Simulation summary

We ran DFT (r2SCAN) on half-Heusler lithium zinc nitride and found that its volume is 9.6 Å³/atom. In experiments on LiZnN (F-43m), the volume is 9.67 Å³/atom (diffraction).